DFT results

| Compound | Symmetry | Theory | Volume [Å³ per atom] | observed |
|---|---|---|---|---|
| CrF6FeTl | Cc, monoclinic | r²SCAN+U | 16.7 | - |
| As4Hf2Ni2Pd2Ti | Pm, monoclinic | DFT (r2SCAN) | 16.5 | - |
| H24Li2N8Te2 | P-1, triclinic | r²SCAN+rVV10 | 9.9 | volume = 10.34 Å³/atom (123 K, diffraction) |
| CH5O3P | P21/c, monoclinic | r²SCAN+rVV10 | 9.2 | - |